Relaxed structures from a DFT study of Mg on Si's site in HfSiO4 (I41/amd)

They can include metastable forms and reference structures, such as a clean host or a free molecule. Learned potentials proposed many of the starting structures, and made any amorphous part.

A periodic cell (Hf16MgO64Si15, charge -2), relaxed in r2SCAN with forces of up to 0.33 eV/Å left:
96
Lattice="6.5812 -6.5812 5.9708 6.5812 6.5812 5.9708 -6.5812 -6.5812 5.9708" pbc="T T T"
O -1.222 -1.627 2.66
O 1.223 -1.626 2.66
Si 0 -1.639 3.724
Hf 3.236 1.644 3.789
O 3.291 -2.861 4.152
O 3.311 -0.437 4.15
O 0.001 -2.871 4.793
O -0.001 -0.459 4.839
Hf 0 -4.936 5.223
Si 3.292 -1.645 5.225
O -4.478 -4.938 5.612
O 4.478 -4.936 5.611
O -2.065 -4.936 5.657
O 2.066 -4.937 5.656
O 4.524 1.645 5.664
O 2.087 1.646 5.758
O 2.076 -1.646 6.298
O 4.5 -1.628 6.3
Si -3.297 -4.937 6.727
Si 3.298 -4.937 6.726
Hf 6.583 -1.698 6.659
Hf 0 -1.642 6.7
Hf 6.583 4.99 6.66
Si 3.328 1.645 6.765
O 6.58 -6.243 6.912
O 6.583 -3.627 6.911
O 0.001 -6.149 7.117
O 0.001 -3.724 7.117
O 6.581 0.427 7.142
O 6.581 2.864 7.143
O -3.308 -6.16 7.789
O 3.309 -6.159 7.79
O -3.31 -3.714 7.79
O 3.309 -3.715 7.79
O 3.338 0.421 7.832
O 3.339 2.868 7.832
Hf -3.306 -8.213 8.21
Hf 3.306 -8.213 8.212
Si 0 -4.936 8.21
Mg 6.582 -4.934 8.21
Hf 3.305 -1.661 8.211
Si 6.582 1.645 8.21
O -1.223 -8.179 8.588
O 1.224 -8.178 8.588
O -1.224 -1.694 8.589
O 1.224 -1.694 8.588
O 5.359 -1.665 8.631
O 7.804 -1.664 8.631
O -1.218 -4.936 9.278
O 1.219 -4.936 9.277
O 5.368 1.645 9.302
O 7.794 1.644 9.303
O 5.273 -4.936 9.508
O 7.89 -4.94 9.509
Si 0 -8.19 9.654
Si 0.001 -1.683 9.655
Si 6.581 -1.653 9.695
Hf 3.288 1.645 9.721
Hf 9.875 1.645 9.717
Hf 3.345 -4.937 9.764
O 3.291 -9.442 10.123
O 3.273 -7.018 10.12
O 3.272 -2.855 10.12
O 9.891 -2.854 10.12
O 3.292 -0.43 10.123
O 9.872 -0.431 10.123
O -0.001 -9.431 10.661
O 0 -0.441 10.662
O 0 -6.994 10.755
O 0 -2.878 10.755
O 6.583 -2.834 10.809
O 6.581 -0.421 10.765
Hf 0.002 -11.517 11.229
Si 3.29 -8.226 11.195
Hf 0.002 -4.936 11.197
Hf 6.58 -4.938 11.162
Si 3.29 -1.647 11.195
Si 9.873 -1.647 11.196
O 2.058 -4.936 11.636
O 4.496 -4.937 11.731
O 2.081 -8.208 12.27
O 4.507 -8.229 12.268
O 2.082 -1.664 12.27
O 11.081 -1.665 12.271
O 4.506 -1.646 12.268
O 8.658 -1.645 12.269
Si 3.254 -4.937 12.737
Hf 6.581 -1.65 12.67
O 6.582 -6.17 13.124
O 6.582 -3.703 13.124
O 3.243 -6.161 13.803
O 3.243 -3.712 13.802
Hf 3.275 -8.241 14.178
Si 6.581 -4.936 14.181
O 5.348 -4.937 15.239
O 7.815 -4.936 15.238

A periodic cell (Hf16MgO64Si15), relaxed in r2SCAN with forces of up to 0.18 eV/Å left:
96
Lattice="6.5812 -6.5812 5.9708 6.5812 6.5812 5.9708 -6.5812 -6.5812 5.9708" pbc="T T T"
O -1.256 -1.779 2.725
O 1.178 -1.579 2.667
Si -0.022 -1.648 3.773
Hf 3.351 1.628 3.834
O 3.265 -2.862 4.111
O 3.305 -0.443 4.17
O 0.033 -2.877 4.835
O -0.011 -0.464 4.885
Hf 0.006 -4.929 5.222
Si 3.27 -1.666 5.224
O 2.058 -4.904 5.611
O 4.468 -4.948 5.556
O -4.595 -5.013 5.747
O -2.109 -4.931 5.653
O 4.586 1.654 5.685
O 2.16 1.63 5.831
O 2.074 -1.672 6.337
O 4.492 -1.63 6.28
Hf 6.564 -1.593 6.621
Si -3.313 -4.952 6.75
Si 3.287 -4.957 6.672
O 6.497 -3.558 6.805
Hf -0.002 -1.637 6.759
Si 3.415 1.632 6.81
Hf 6.514 4.949 6.815
O 0.001 -6.124 7.1
O 0.007 -3.697 7.146
O 6.61 0.476 7.122
O 6.599 2.9 7.148
O 5.974 -6.13 7.548
O 3.163 -6.191 7.721
O -3.28 -6.159 7.831
O 3.354 -3.758 7.78
O -3.359 -3.722 7.812
O 3.399 0.41 7.87
O 3.377 2.849 7.872
Hf -3.305 -8.222 8.199
Hf 3.268 -8.249 8.211
Si 0.025 -4.923 8.202
Mg 6.995 -4.605 8.173
Hf 3.297 -1.661 8.22
Si 6.595 1.667 8.215
O 1.205 -8.14 8.547
O -1.235 -8.12 8.551
O 7.795 -1.713 8.61
O 5.358 -1.63 8.592
O -1.211 -1.57 8.668
O 1.213 -1.58 8.687
O 5.407 -5.536 8.849
O -1.165 -4.908 9.298
O 1.259 -4.92 9.268
O 5.392 1.646 9.316
O 7.82 1.653 9.272
Si -0.012 -8.104 9.609
Hf 3.312 -5.005 9.602
O 7.967 -4.998 9.623
Si 6.565 -1.67 9.672
Hf 3.307 1.621 9.745
Hf 9.878 1.644 9.653
Si -0.006 -1.55 9.778
O 3.282 -7.047 10.085
O 3.292 -2.894 10.092
O 9.931 -2.861 10.118
O 3.264 -0.449 10.142
O 9.838 -0.43 10.106
O 3.216 -9.479 10.161
O -0.013 -9.36 10.59
O 0.008 -6.934 10.735
O 6.505 -2.935 10.696
O -0.005 -2.803 10.816
O 6.588 -0.459 10.764
O -0.035 -0.356 10.926
Hf -0.058 -11.335 11.128
Si 3.283 -8.239 11.199
Hf 0.069 -4.875 11.196
Si 3.251 -1.684 11.194
Si 9.86 -1.652 11.189
Hf 6.763 -4.986 11.256
O 4.584 -4.968 11.46
O 2.137 -4.941 11.57
O 8.622 -1.717 12.231
O 4.506 -8.261 12.281
O 2.072 -8.172 12.27
O 4.483 -1.666 12.25
O 11.051 -1.659 12.304
O 2.041 -1.647 12.296
Si 3.389 -4.942 12.608
Hf 6.557 -1.63 12.642
O 6.622 -6.139 13.134
O 6.611 -3.693 13.096
O 3.368 -6.147 13.718
O 3.358 -3.722 13.7
Hf 3.291 -8.224 14.177
Si 6.619 -4.9 14.18
O 5.378 -4.895 15.224
O 7.824 -4.91 15.267

A periodic cell (Hf16MgO64Si15, atomic moments summing to 1.6 μB), relaxed in r2SCAN with forces of up to 0.24 eV/Å left:
96
Lattice="6.5812 -6.5812 5.9708 6.5812 6.5812 5.9708 -6.5812 -6.5812 5.9708" pbc="T T T"
O -1.218 -1.612 2.647
O 1.219 -1.611 2.647
Si 0 -1.636 3.717
Hf 3.316 1.644 3.797
O 3.296 -2.862 4.154
O 3.302 -0.43 4.153
O 0.001 -2.857 4.794
O 0.001 -0.43 4.815
Hf 0 -4.936 5.224
Si 3.291 -1.646 5.225
O -4.506 -4.937 5.635
O 4.506 -4.937 5.634
O -2.078 -4.936 5.656
O 2.079 -4.937 5.655
O 2.092 1.646 5.747
O 4.525 1.645 5.66
O 2.074 -1.641 6.295
O 4.507 -1.635 6.298
Hf 6.583 4.909 6.65
Si -3.3 -4.937 6.733
Si 3.301 -4.937 6.732
Hf 0 -1.652 6.704
Hf 6.583 -1.621 6.651
Si 3.329 1.645 6.765
O 6.581 -6.238 6.904
O 6.582 -3.632 6.904
O 0 -6.149 7.111
O 0 -3.724 7.111
O 6.581 0.433 7.143
O 6.581 2.855 7.144
O -3.324 -6.155 7.803
O 3.324 -6.155 7.803
O -3.325 -3.718 7.803
O 3.325 -3.718 7.803
O 3.343 0.421 7.829
O 3.344 2.868 7.83
Hf -3.295 -8.223 8.209
Hf 3.295 -8.222 8.212
Si 0 -4.936 8.198
Mg 6.582 -4.934 8.21
Hf 3.296 -1.65 8.211
Si 6.582 1.644 8.222
O -1.224 -8.173 8.591
O 1.224 -8.173 8.59
O -1.224 -1.699 8.591
O 1.224 -1.699 8.59
O 5.364 -1.679 8.617
O 7.8 -1.68 8.618
O -1.211 -4.937 9.277
O 1.21 -4.937 9.277
O 5.369 1.644 9.309
O 7.794 1.644 9.309
O 5.279 -4.937 9.516
O 7.884 -4.939 9.516
Si 0 -8.189 9.655
Si 0.001 -1.684 9.655
Si 6.582 -1.655 9.688
Hf 3.297 1.645 9.717
Hf 9.865 1.645 9.714
Hf 3.265 -4.936 9.772
O 3.287 -9.444 10.125
O 3.28 -7.012 10.123
O 3.281 -2.861 10.122
O 9.882 -2.861 10.122
O 3.287 -0.429 10.124
O 9.877 -0.43 10.124
O 0 -9.426 10.672
O 0.001 -0.446 10.672
O -0.001 -6.993 10.759
O -0.001 -2.881 10.758
O 6.583 -2.861 10.785
O 6.582 -0.434 10.766
Hf 0.001 -11.517 11.144
Si 3.291 -8.227 11.195
Hf 0.002 -4.937 11.197
Hf 6.581 -4.936 11.248
Si 3.291 -1.646 11.195
Si 9.872 -1.646 11.196
O 2.056 -4.936 11.633
O 4.491 -4.936 11.72
O 2.075 -8.217 12.268
O 4.508 -8.223 12.266
O 2.076 -1.657 12.269
O 4.508 -1.65 12.267
O 8.656 -1.651 12.267
O 11.087 -1.657 12.269
Si 3.252 -4.937 12.737
Hf 6.581 -1.639 12.676
O 6.582 -6.17 13.124
O 6.582 -3.702 13.124
O 3.237 -6.161 13.8
O 3.238 -3.712 13.801
Hf 3.286 -8.231 14.179
Si 6.582 -4.936 14.181
O 5.348 -4.937 15.238
O 7.816 -4.936 15.238

A periodic cell (Hf16MgO64Si15, charge +2), relaxed in r2SCAN with forces of up to 0.34 eV/Å left:
96
Lattice="6.5812 -6.5812 5.9708 6.5812 6.5812 5.9708 -6.5812 -6.5812 5.9708" pbc="T T T"
O -1.231 -1.669 2.649
O 1.197 -1.645 2.686
Si -0.033 -1.639 3.755
Hf 3.388 1.529 3.777
O 3.253 -2.896 4.135
O 3.285 -0.475 4.156
O -0.011 -2.87 4.823
O -0.119 -0.454 4.887
Hf 0.001 -4.917 5.228
Si 3.233 -1.694 5.227
O -4.515 -4.987 5.642
O 4.505 -4.969 5.641
O 2.098 1.624 5.636
O -2.079 -4.884 5.695
O 2.072 -4.949 5.677
O 4.511 1.626 5.651
O 2.024 -1.668 6.314
O 4.444 -1.655 6.294
Hf 6.5 -1.602 6.599
Si -3.323 -4.969 6.73
Si 3.314 -4.944 6.731
Si 3.302 1.639 6.743
Hf 6.567 4.874 6.743
Hf -0.029 -1.648 6.754
O 6.557 -3.574 6.949
O -0.02 -6.122 7.139
O -0.006 -3.694 7.147
O 6.581 0.448 7.125
O 6.685 -6.156 7.22
O 6.578 2.85 7.158
O -3.248 -6.172 7.821
O 3.339 -6.138 7.848
O -3.569 -3.767 7.85
O 3.324 -3.746 7.844
O 3.267 0.429 7.814
O 3.296 2.862 7.8
Hf -3.319 -8.267 8.202
Hf 3.287 -8.245 8.213
Si -0.037 -4.906 8.204
Hf 3.253 -1.63 8.218
Si 6.582 1.626 8.237
O 6.409 -5.736 8.489
Mg 7.615 -3.651 8.473
O -1.237 -8.163 8.579
O 1.206 -8.136 8.595
O 7.761 -1.672 8.618
O 5.308 -1.553 8.592
O -1.238 -1.627 8.673
O 1.185 -1.597 8.662
O -1.241 -4.882 9.287
O 1.16 -4.921 9.307
O 5.368 1.623 9.321
O 7.806 1.608 9.305
O 7.687 -5.311 9.415
Si -0.023 -8.141 9.651
Hf 3.112 -4.938 9.687
Si 6.491 -1.623 9.679
Hf 3.275 1.642 9.726
Hf 9.886 1.63 9.707
Si -0.015 -1.577 9.765
O 3.261 -9.435 10.116
O 3.302 -6.997 10.126
O 3.256 -2.875 10.107
O 9.78 -2.917 10.101
O 9.848 -0.461 10.095
O 3.277 -0.431 10.135
O 6.554 -3.079 10.438
O -0.033 -9.37 10.676
O -0.049 -6.937 10.739
O -0.008 -2.839 10.806
O 6.557 -0.499 10.827
O -0.017 -0.388 10.889
Si 3.268 -8.225 11.202
Hf -0.004 -4.903 11.248
Si 3.275 -1.661 11.196
Si 9.834 -1.685 11.182
Hf -0.009 -11.373 11.266
Hf 6.633 -5.008 11.342
O 4.52 -4.935 11.462
O 2.074 -4.93 11.605
O 4.523 -1.694 12.235
O 4.473 -8.287 12.313
O 2.051 -8.178 12.273
O 2.075 -1.662 12.301
O 8.613 -1.674 12.257
O 11.055 -1.671 12.265
Si 3.339 -4.928 12.633
Hf 6.562 -1.587 12.73
O 6.587 -3.698 13.081
O 6.571 -6.122 13.158
O 3.352 -6.14 13.724
O 3.341 -3.729 13.726
Hf 3.315 -8.153 14.164
Si 6.581 -4.882 14.228
O 5.355 -4.89 15.276
O 7.803 -4.872 15.278

A periodic cell (Hf16MgO64Si15, charge +4), relaxed in r2SCAN with forces of up to 0.88 eV/Å left:
96
Lattice="6.5812 -6.5812 5.9708 6.5812 6.5812 5.9708 -6.5812 -6.5812 5.9708" pbc="T T T"
O -1.236 -1.647 2.666
O 1.187 -1.644 2.683
Si -0.032 -1.637 3.766
Hf 3.442 1.567 3.788
O 3.259 -2.884 4.141
O 3.224 -0.448 4.153
O -0.029 -2.859 4.838
O -0.068 -0.408 4.85
Hf 0.018 -4.937 5.221
Si 3.202 -1.671 5.22
O -2.089 -4.953 5.62
O 4.482 -5.009 5.628
O 2.102 1.637 5.587
O 2.065 -4.938 5.687
O 4.528 1.615 5.66
O -4.599 -4.863 5.85
O 2.01 -1.68 6.322
O 4.422 -1.606 6.285
Hf 6.433 -1.546 6.608
Si -3.24 -4.999 6.73
Si 3.306 -4.947 6.74
Si 3.292 1.637 6.72
Hf -0.034 -1.656 6.752
Hf 6.563 4.856 6.767
O 6.335 -3.57 6.914
O -0.025 -6.141 7.119
O 6.606 0.441 7.147
O 6.589 2.848 7.144
O -0.041 -3.708 7.151
O 6.675 -6.117 7.279
O -3.24 -6.173 7.841
O 3.333 -3.742 7.843
O 3.259 0.427 7.8
O 3.28 2.853 7.792
O 3.348 -6.137 7.864
O -3.317 -3.771 7.858
Mg 7.898 -3.702 7.882
Hf -3.312 -8.263 8.205
Hf 3.271 -8.238 8.218
Si -0.022 -4.933 8.196
Hf 3.245 -1.645 8.223
Si 6.593 1.64 8.235
O 6.319 -5.566 8.46
O -1.245 -8.175 8.584
O 1.203 -8.158 8.592
O 7.78 -1.855 8.633
O 5.331 -1.602 8.611
O -1.217 -1.604 8.679
O 1.196 -1.613 8.672
O 7.491 -5.075 9.272
O -1.2 -4.928 9.316
O 1.177 -4.929 9.299
O 5.365 1.643 9.291
O 7.809 1.64 9.307
Si -0.025 -8.158 9.644
Hf 3.117 -4.942 9.69
Si 6.535 -1.698 9.7
Hf 3.302 1.647 9.686
Hf 9.871 1.639 9.711
Si -0.002 -1.59 9.773
O 3.26 -9.458 10.124
O 3.257 -2.867 10.114
O 9.862 -2.905 10.122
O 9.837 -0.453 10.102
O 3.242 -0.414 10.142
O 3.234 -7.017 10.157
O -0.027 -9.406 10.668
O 6.495 -2.957 10.74
O -0.036 -6.965 10.754
O -0.012 -2.845 10.813
O 6.601 -0.473 10.765
O -0.006 -0.397 10.903
Hf -0.07 -11.419 11.199
Si 3.237 -8.255 11.223
Hf 0.01 -4.906 11.229
Si 3.259 -1.652 11.201
Si 9.854 -1.674 11.197
Hf 6.624 -4.96 11.38
O 4.516 -4.948 11.466
O 2.073 -4.926 11.608
O 2.02 -8.326 12.318
O 4.465 -8.247 12.309
O 2.056 -1.654 12.305
O 4.495 -1.65 12.251
O 8.635 -1.666 12.269
O 11.074 -1.647 12.283
Si 3.336 -4.932 12.637
Hf 6.558 -1.628 12.676
O 6.607 -3.718 13.142
O 6.592 -6.138 13.159
O 3.325 -6.148 13.726
O 3.351 -3.731 13.729
Hf 3.357 -8.144 14.209
Si 6.598 -4.921 14.247
O 5.358 -4.932 15.282
O 7.806 -4.925 15.327

A periodic cell (Hf16MgO64Si15, charge -1, atomic moments summing to 0.8 μB), relaxed in r2SCAN with forces of up to 0.13 eV/Å left:
96
Lattice="6.5812 -6.5812 5.9708 6.5812 6.5812 5.9708 -6.5812 -6.5812 5.9708" pbc="T T T"
O -1.216 -1.626 2.651
O 1.226 -1.621 2.653
Si 0.004 -1.635 3.718
Hf 3.282 1.648 3.79
O 3.311 -0.43 4.15
O 3.298 -2.858 4.152
O 0.006 -2.86 4.794
O 0.001 -0.441 4.823
Hf 0.004 -4.932 5.223
Si 3.296 -1.642 5.224
O -4.488 -4.934 5.627
O 4.496 -4.934 5.624
O -2.068 -4.93 5.654
O 2.077 -4.932 5.652
O 2.092 1.65 5.75
O 4.528 1.648 5.659
O 2.079 -1.639 6.295
O 4.507 -1.628 6.299
Si -3.292 -4.933 6.73
Si 3.301 -4.933 6.729
Hf 6.587 -1.654 6.654
Hf 0.003 -1.643 6.702
Hf 6.587 4.952 6.654
Si 3.331 1.649 6.762
O 6.582 -6.237 6.916
O 6.585 -3.625 6.914
O 0.004 -6.145 7.112
O 0.006 -3.719 7.113
O 6.586 0.434 7.142
O 6.584 2.863 7.141
O -3.302 -6.155 7.795
O 3.312 -6.153 7.796
O -3.307 -3.711 7.797
O 3.314 -3.712 7.795
O 3.344 0.426 7.828
O 3.345 2.871 7.828
Hf -3.295 -8.215 8.206
Hf 3.304 -8.214 8.211
Si 0.005 -4.933 8.202
Mg 6.589 -4.93 8.21
Hf 3.303 -1.651 8.211
Si 6.586 1.649 8.215
O -1.219 -8.174 8.589
O 1.228 -8.173 8.589
O -1.218 -1.69 8.589
O 1.227 -1.69 8.588
O 5.365 -1.659 8.622
O 7.807 -1.662 8.622
O -1.21 -4.932 9.277
O 1.218 -4.934 9.277
O 5.373 1.648 9.305
O 7.798 1.65 9.305
O 5.278 -4.932 9.503
O 7.894 -4.938 9.506
Si 0.004 -8.188 9.656
Si 0.005 -1.677 9.655
Si 6.586 -1.648 9.688
Hf 3.296 1.648 9.717
Hf 9.875 1.648 9.713
Hf 3.307 -4.933 9.766
O 3.291 -9.44 10.123
O 3.284 -7.01 10.121
O 3.281 -2.854 10.12
O 9.891 -2.854 10.12
O 3.293 -0.425 10.123
O 9.877 -0.427 10.122
O 0.003 -9.427 10.667
O 0.005 -0.439 10.669
O 0.002 -6.991 10.758
O 0.004 -2.876 10.756
O 6.586 -2.844 10.792
O 6.588 -0.424 10.764
Hf 0.005 -11.514 11.189
Si 3.295 -8.223 11.194
Hf 0.007 -4.932 11.195
Hf 6.586 -4.933 11.198
Si 3.295 -1.642 11.194
Si 9.876 -1.643 11.194
O 2.061 -4.932 11.632
O 4.5 -4.933 11.719
O 2.081 -8.208 12.266
O 4.511 -8.224 12.266
O 2.083 -1.656 12.268
O 11.089 -1.654 12.268
O 4.512 -1.645 12.265
O 8.661 -1.646 12.267
Si 3.26 -4.933 12.732
Hf 6.585 -1.641 12.673
O 6.586 -6.164 13.119
O 6.586 -3.7 13.121
O 3.247 -6.156 13.799
O 3.248 -3.71 13.798
Hf 3.286 -8.231 14.177
Si 6.586 -4.933 14.18
O 5.354 -4.934 15.239
O 7.819 -4.933 15.237

A periodic cell (Hf16MgO64Si15, charge +3, atomic moments summing to 0.9 μB), relaxed in r2SCAN with forces of up to 0.48 eV/Å left:
96
Lattice="6.5812 -6.5812 5.9708 6.5812 6.5812 5.9708 -6.5812 -6.5812 5.9708" pbc="T T T"
O -1.228 -1.645 2.645
O 1.191 -1.65 2.686
Si -0.036 -1.659 3.76
Hf 3.441 1.525 3.771
O 3.254 -2.898 4.139
O 3.271 -0.472 4.157
O -0.021 -2.883 4.827
O -0.121 -0.458 4.877
Hf -0.001 -4.928 5.235
Si 3.232 -1.696 5.229
O -4.527 -4.972 5.644
O 2.089 1.605 5.584
O 2.083 -4.96 5.678
O 4.53 -4.961 5.664
O -2.082 -4.892 5.693
O 4.511 1.625 5.65
O 2.024 -1.673 6.316
O 4.451 -1.666 6.293
Hf 6.491 -1.545 6.63
Si -3.323 -4.974 6.728
Si 3.319 -4.95 6.738
Si 3.28 1.631 6.723
Hf 6.561 4.852 6.741
Hf -0.03 -1.661 6.751
O 6.61 -3.601 7.003
O -0.016 -6.129 7.15
O 0.002 -3.702 7.145
O 6.58 0.461 7.128
O 6.741 -6.145 7.214
O 6.579 2.851 7.162
O -3.24 -6.172 7.826
O 3.333 -3.75 7.849
O 3.251 0.423 7.799
O 3.269 2.852 7.787
O 3.347 -6.145 7.854
O -3.554 -3.777 7.861
Hf -3.321 -8.272 8.204
Hf 3.28 -8.252 8.214
Si -0.018 -4.909 8.205
Hf 3.241 -1.636 8.223
Si 6.58 1.634 8.247
O 6.382 -5.626 8.411
O -1.238 -8.186 8.609
O 1.202 -8.159 8.618
Mg 7.703 -3.588 8.556
O 5.315 -1.563 8.581
O 7.76 -1.623 8.619
O -1.236 -1.641 8.672
O 1.184 -1.609 8.659
O 7.562 -5.361 9.33
O -1.216 -4.882 9.299
O 1.168 -4.927 9.315
O 5.362 1.619 9.321
O 7.801 1.604 9.314
Si -0.022 -8.166 9.68
Hf 3.114 -4.942 9.692
Si 6.489 -1.621 9.684
Hf 3.279 1.638 9.716
Hf 9.875 1.63 9.712
Si -0.014 -1.593 9.76
O 3.265 -9.443 10.112
O 3.289 -7.004 10.135
O 3.26 -2.876 10.111
O 9.747 -2.92 10.094
O 9.86 -0.463 10.103
O 3.28 -0.432 10.135
O 6.58 -3.111 10.383
O -0.025 -9.392 10.727
O -0.049 -6.952 10.759
O -0.008 -2.845 10.811
O 6.538 -0.516 10.844
O -0.018 -0.397 10.879
Hf -0.009 -11.426 11.192
Si 3.263 -8.236 11.203
Si 3.276 -1.661 11.201
Si 9.823 -1.689 11.186
Hf 0.005 -4.902 11.251
Hf 6.607 -5.016 11.354
O 4.513 -4.934 11.468
O 2.071 -4.931 11.612
O 4.522 -1.704 12.248
O 4.468 -8.287 12.315
O 2.04 -8.207 12.279
O 2.07 -1.655 12.303
O 8.604 -1.672 12.264
O 11.052 -1.685 12.264
Si 3.333 -4.925 12.64
Hf 6.558 -1.584 12.758
O 6.585 -3.706 13.073
O 6.566 -6.132 13.155
O 3.351 -6.139 13.728
O 3.334 -3.731 13.735
Hf 3.33 -8.138 14.166
Si 6.576 -4.89 14.218
O 5.353 -4.893 15.274
O 7.794 -4.884 15.276

A periodic cell (Hf16MgO64Si15, charge +3, atomic moments summing to 0.9 μB), relaxed in r2SCAN with forces of up to 0.70 eV/Å left:
96
Lattice="6.5812 -6.5812 5.9708 6.5812 6.5812 5.9708 -6.5812 -6.5812 5.9708" pbc="T T T"
O -1.234 -1.634 2.661
O 1.186 -1.644 2.678
Si -0.032 -1.636 3.765
Hf 3.45 1.566 3.788
O 3.261 -2.883 4.144
O 3.224 -0.447 4.153
O -0.03 -2.859 4.834
O -0.068 -0.405 4.845
Hf 0.016 -4.939 5.218
Si 3.205 -1.669 5.222
O -2.084 -4.957 5.624
O 4.487 -5.011 5.628
O 2.103 1.638 5.581
O 2.068 -4.941 5.685
O 4.528 1.611 5.662
O -4.591 -4.857 5.841
O 2.012 -1.679 6.323
O 4.421 -1.597 6.289
Hf 6.427 -1.543 6.619
Si -3.239 -5.002 6.728
Si 3.308 -4.947 6.738
Hf -0.031 -1.659 6.748
Si 3.289 1.637 6.722
Hf 6.56 4.85 6.759
O 6.32 -3.584 6.925
O -0.022 -6.142 7.119
O -0.041 -3.709 7.148
O 6.617 0.443 7.145
O 6.579 2.847 7.145
O 6.681 -6.113 7.268
O -3.245 -6.171 7.845
O 3.336 -3.742 7.842
O 3.25 0.432 7.803
O 3.277 2.855 7.79
O 3.349 -6.134 7.865
O -3.315 -3.774 7.86
Mg 7.904 -3.7 7.866
Hf -3.31 -8.267 8.205
Hf 3.268 -8.242 8.222
Si -0.018 -4.934 8.192
Hf 3.249 -1.635 8.228
Si 6.59 1.639 8.237
O 6.301 -5.569 8.442
O -1.241 -8.182 8.593
O 1.203 -8.159 8.595
O 7.779 -1.859 8.636
O 5.335 -1.599 8.609
O -1.215 -1.605 8.677
O 1.197 -1.619 8.666
O 7.458 -5.049 9.258
O -1.195 -4.933 9.317
O 1.178 -4.929 9.298
O 5.364 1.637 9.292
O 7.807 1.643 9.307
Si -0.02 -8.167 9.653
Hf 3.117 -4.942 9.696
Si 6.531 -1.694 9.704
Hf 3.3 1.646 9.689
Hf 9.866 1.639 9.712
Si 0.004 -1.593 9.77
O 3.266 -9.457 10.122
O 3.264 -2.867 10.116
O 9.863 -2.905 10.123
O 9.836 -0.456 10.1
O 3.241 -0.413 10.143
O 3.235 -7.014 10.159
O -0.028 -9.408 10.688
O 6.495 -2.951 10.747
O -0.035 -6.969 10.759
O -0.011 -2.85 10.809
O 6.604 -0.471 10.768
O -0.002 -0.4 10.899
Hf -0.064 -11.428 11.18
Si 3.24 -8.255 11.221
Hf 0.015 -4.907 11.234
Si 9.854 -1.673 11.199
Si 3.262 -1.648 11.203
Hf 6.62 -4.958 11.381
O 4.516 -4.947 11.474
O 2.074 -4.922 11.609
O 2.022 -8.327 12.319
O 4.465 -8.244 12.311
O 2.057 -1.655 12.305
O 8.635 -1.664 12.271
O 4.494 -1.649 12.26
O 11.072 -1.646 12.285
Si 3.334 -4.931 12.642
Hf 6.558 -1.627 12.679
O 6.608 -3.721 13.141
O 6.594 -6.139 13.156
O 3.319 -6.148 13.728
O 3.348 -3.733 13.735
Hf 3.36 -8.142 14.206
Si 6.599 -4.923 14.246
O 5.354 -4.936 15.277
O 7.804 -4.924 15.325

A periodic cell (Hf16MgO64Si15, charge +1, atomic moments summing to 0.9 μB), relaxed in r2SCAN with forces of up to 0.63 eV/Å left:
96
Lattice="6.5812 -6.5812 5.9708 6.5812 6.5812 5.9708 -6.5812 -6.5812 5.9708" pbc="T T T"
O -1.234 -1.698 2.661
O 1.188 -1.594 2.66
Si -0.026 -1.623 3.749
Hf 3.3 1.565 3.865
O 3.248 -2.889 4.122
O 3.296 -0.474 4.174
O 0.011 -2.859 4.815
O -0.088 -0.444 4.873
Hf 0.002 -4.915 5.232
Si 3.241 -1.695 5.229
O 4.472 -4.961 5.603
O -4.545 -5.018 5.682
O -2.095 -4.892 5.691
O 2.057 -4.927 5.665
O 4.555 1.623 5.695
O 2.148 1.643 5.815
O 2.041 -1.675 6.327
O 4.453 -1.657 6.294
Hf 6.508 -1.605 6.578
Si -3.325 -4.978 6.748
Si 3.296 -4.944 6.715
Hf -0.022 -1.641 6.745
Hf 6.555 4.883 6.743
Si 3.388 1.637 6.824
O 6.511 -3.566 6.857
O -0.027 -6.131 7.122
O -0.017 -3.699 7.143
O 6.603 0.438 7.139
O 6.364 -6.135 7.169
O 6.586 2.852 7.154
O -3.259 -6.174 7.834
O 3.276 -6.149 7.817
O 3.341 -3.755 7.836
O -3.552 -3.748 7.824
O 3.355 0.415 7.873
O 3.377 2.862 7.871
Hf -3.311 -8.24 8.199
Hf 3.284 -8.244 8.217
Si -0.053 -4.92 8.203
Hf 3.271 -1.643 8.23
Si 6.592 1.631 8.235
O 5.911 -5.625 8.336
Mg 7.561 -3.828 8.33
O -1.236 -8.158 8.56
O 1.209 -8.131 8.572
O 7.764 -1.803 8.63
O 5.329 -1.597 8.603
O -1.229 -1.622 8.659
O 1.2 -1.617 8.659
O -1.244 -4.893 9.293
O 1.171 -4.925 9.291
O 5.385 1.63 9.331
O 7.82 1.628 9.292
Si -0.019 -8.138 9.624
O 7.877 -5.104 9.606
Hf 3.135 -4.952 9.677
Si 6.514 -1.643 9.693
Hf 9.887 1.634 9.68
Si -0.009 -1.593 9.751
Hf 3.288 1.635 9.761
O 3.234 -9.443 10.144
O 3.305 -7.009 10.113
O 3.257 -2.883 10.109
O 9.877 -2.888 10.119
O 3.272 -0.442 10.146
O 9.827 -0.449 10.092
O -0.023 -9.376 10.631
O 6.503 -2.965 10.649
O -0.036 -6.944 10.73
O -0.008 -2.845 10.801
O 6.588 -0.458 10.787
O -0.013 -0.402 10.867
Hf -0.034 -11.391 11.217
Si 3.267 -8.222 11.208
Hf 0.007 -4.903 11.223
Si 3.264 -1.669 11.201
Si 9.851 -1.666 11.188
Hf 6.745 -4.986 11.294
O 4.547 -4.949 11.44
O 2.096 -4.939 11.592
O 4.502 -1.672 12.245
O 4.477 -8.284 12.307
O 2.052 -8.159 12.278
O 2.058 -1.662 12.297
O 8.628 -1.688 12.254
O 11.061 -1.648 12.28
Si 3.374 -4.937 12.615
Hf 6.56 -1.627 12.675
O 6.598 -6.14 13.147
O 6.6 -3.699 13.11
O 3.36 -6.149 13.716
O 3.355 -3.729 13.71
Hf 3.311 -8.189 14.178
Si 6.603 -4.904 14.212
O 5.368 -4.913 15.259
O 7.822 -4.902 15.274
